Calculations on orthorhombic perovskite ScYO3 (no spin) with r2SCAN+U+rVV10 yield a formation enthalpy of -3.95 eV atom⁻¹.
Calculations on AsTeSe4 [C2/m] with r2SCAN+D4 yield a formation enthalpy of 0.01 eV atom⁻¹.
With r²SCAN, we obtain for cubic Ga6Sr4O12Se [I-43m, cubic] a formation enthalpy of -2.41 eV atom⁻¹.
With r²SCAN, we obtain for tetragonal Ni2TbSb2 [P4/nmm, tetragonal] a formation enthalpy of -0.61 eV atom⁻¹.
With PBEsol, we obtain for TiCuAl [Imma] a formation enthalpy of -0.32 eV atom⁻¹.
With r²SCAN, we obtain for orthorhombic Hf2Sc3Sb3 [Cmcm, orthorhombic] a formation enthalpy of -0.85 eV atom⁻¹.
Calculations on tetragonal In6Ba11O3 [I4/mcm, tetragonal] with r2SCAN+rVV10 yield a formation enthalpy of -1.25 eV atom⁻¹.
Calculations on monoclinic PdMg4Ca7O12 [Cm, monoclinic] (no spin) with PBE0 yield a formation enthalpy of -2.64 eV atom⁻¹.
With r2SCAN+rVV10, we obtain for cubic Sc4Sb3 [I-43d, cubic] a formation enthalpy of -1.04 eV atom⁻¹.
With r²SCAN, we obtain for orthorhombic Cu3Pd2Pr [Imm2, orthorhombic] a formation enthalpy of -0.38 eV atom⁻¹.
With B3LYP, we obtain for tetragonal BiLuO4 [P4/nbm, tetragonal] a formation enthalpy of -2.06 eV atom⁻¹.
Calculations on tetragonal Pt5Si2 [P4/mmm, tetragonal] with r²SCAN yield a formation enthalpy of -0.51 eV atom⁻¹.
With r²SCAN, we obtain for TlHg4Se5 [R3m] a formation enthalpy of -0.23 eV atom⁻¹.
With PBEsol, we obtain for rhombohedral Sc3SbTe2 [R-3m, rhombohedral] a formation enthalpy of -1.18 eV atom⁻¹.
With HSE06, we obtain for Na2TiGeO5 [P4/nmm] a formation enthalpy of -2.32 eV atom⁻¹.
With r²SCAN, we obtain for monoclinic Al2InPd8 [C2/m, monoclinic] a formation enthalpy of -0.62 eV atom⁻¹.
Calculations on Ir2Tl2O7 pyrochlore with r²SCAN yield a formation enthalpy of -0.92 eV atom⁻¹.
Calculations on rhombohedral SnGa2CdO6 [R3, rhombohedral] with r²SCAN yield a formation enthalpy of -1.80 eV atom⁻¹.
Calculations on trigonal AlBi7Ge8Te20 [P3m1, trigonal] (no spin) with r2SCAN+D4 yield a formation enthalpy of -0.16 eV atom⁻¹.
With r²SCAN, we obtain for tetragonal In3Pd4Hf [I4/mmm, tetragonal] a formation enthalpy of -0.66 eV atom⁻¹.
With HSE06, we obtain for triclinic In8Zn7MgP8S8 [P1, triclinic] a formation enthalpy of -0.63 eV atom⁻¹.
With LDA, we obtain for GaZr2C MAX phase a formation enthalpy of -0.79 eV atom⁻¹.
Calculations on orthorhombic Au3Pu [Cmcm, orthorhombic] with r²SCAN yield a formation enthalpy of -0.54 eV atom⁻¹.
With r2SCANh, we obtain for Sr8Pt7GeTe8O48 [P312] a formation enthalpy of -1.61 eV atom⁻¹.
Calculations on triclinic Ag23KS8F8 [P1, triclinic] with r²SCAN yield a formation enthalpy of -0.64 eV atom⁻¹.
Calculations on orthorhombic CoGd3Ge2 [Pnma, orthorhombic] with r²SCAN yield a formation enthalpy of -0.74 eV atom⁻¹.
Calculations on trigonal Zn2BaAs2 [P-3m1, trigonal] with r²SCAN yield a formation enthalpy of -0.80 eV atom⁻¹.
Calculations on cubic La4Sb3 [I-43d, cubic] with r2SCANh yield a formation enthalpy of -1.39 eV atom⁻¹. In the lab, it shows a formation enthalpy of -832.1 kJ/mol (300 K, direct-reaction isoperibol calorimetry).
With r2SCAN+U, we obtain for tetragonal CrNa2KO4 [I-42m, tetragonal] a formation enthalpy of -1.98 eV atom⁻¹.
Calculations on orthorhombic ScTeBr [Pmmn, orthorhombic] with rev-vdW-DF2 yield a formation enthalpy of -1.46 eV atom⁻¹.
Calculations on tetragonal ZnCdTe2 [P-4m2, tetragonal] with r²SCAN yield a formation enthalpy of -0.56 eV atom⁻¹.
Calculations on tetragonal BiNi2Y5 [I4/mcm, tetragonal] with r2SCAN+rVV10 yield a formation enthalpy of -0.48 eV atom⁻¹.